Measurements on unstrained SiO2 (P3221) find a volume of 12.56 Å³/atom (diffraction). SiO2 (I-42d, No. 122) (+1% uniaxial strain along [110]) was studied in HSE06, where its cell volume per atom equals 15.6 Å^3/atom.

Within PBEsol, Sc2NiPd (P4/mmm, No. 123) is found to have a cell volume per atom of 16.3 Å^3/atom.

Within r2SCAN, Ni2AuGa (P4/mmm, No. 123) (-2.4% biaxial strain in the (001) plane) is found to have a cell volume per atom of 12.7 Å^3/atom.

Rh7Ga (Fm-3m) (+0.8% uniaxial strain along [001]) was studied in PET-MAD-S 1.6 (machine-learned potential), where its cell volume per atom equals 13.7 Å^3/atom.

In experiments on Mo2N (I41/amd) at ambient pressure, the volume is 11.76 Å³/atom (diffraction). Within MACE-MPA-0 (machine-learned potential), Mo2N (R-3m) (at 4 GPa) is found to have a cell volume per atom of 11.7 Å^3/atom.

Within r2SCAN+rVV10, Sn2O3 (R-3, No. 148) (+2.4% biaxial strain in the (0001) plane) is found to have a cell volume per atom of 17.1 Å^3/atom.

Within SOGGA, InAlPSb (R3m, No. 160) is found to have a cell volume per atom of 26.9 Å^3/atom.

HgAlSeBr (Cm) was studied in PBEsol, where its cell volume per atom equals 30.6 Å^3/atom.

Within mBEEF, MgNi2Al (P4/mmm, No. 123) (+2.25% uniaxial strain along [110]) is found to have a cell volume per atom of 12.7 Å^3/atom.

Within vdW-DF-cx, Tl2Pb2S3 (C2/m) is found to have a cell volume per atom of 28.1 Å^3/atom.

Experimentally, Li3NbO4 (C2/m) has a volume of 9.39 Å³/atom (20 K, diffraction). Li3NbO4 (I4/mmm, No. 139) was studied in LDA, where its cell volume per atom equals 8.5 Å^3/atom.

Within LDA, Pb3Cl3I2Br (R3, No. 146) is found to have a cell volume per atom of 32.8 Å^3/atom.

Within PET-OMAD-S+D3(BJ) (machine-learned potential), 1T-ZrS2 is found to have a cell volume per atom of 20.4 Å^3/atom.

RhCu2In (I-4m2, No. 119) was studied in PBEsol, where its cell volume per atom equals 14.0 Å^3/atom.

Experimentally, unstrained HfN (Fm-3m) has a volume of 11.53 Å³/atom (diffraction). Within LDA, rock-salt HfN (Fm-3m) (+2% biaxial strain in the (111) plane) is found to have a cell volume per atom of 11.4 Å^3/atom.

Cd2STe (Pmn21, No. 31) (at 0.5 GPa) was studied in PET-OMAD-S (machine-learned potential), where its cell volume per atom equals 28.8 Å^3/atom.